Simulation summary

crystal  space group  case  method  result  lab value
B3 BeS  -  -1.5% strain applied along the [111] axis  MS2  computed smallest direct gap 6.202 eV  -
trigonal Nb2C  P-3m1, no. 164  -  PBE  density of states within about 0.2 eV of the Fermi level 0.461 states/eV per atom  -
cubic InRu2W  Fm-3m, no. 225  constrained to the WRu2Al lattice  r²SCAN+SOC  density of states within about 0.2 eV of the Fermi level 1.050 states/eV per atom; mean Fermi velocity 2.150 10⁵ m/s  -
tetragonal ZrSiO4  I41/amd, no. 141  under 20 GPa pressure  rigid-ion Morse (force field)  volume 10 Å³/atom  ZrSiO4 (I41/amd) at ambient pressure: volume 10.97 Å³/atom (diffraction)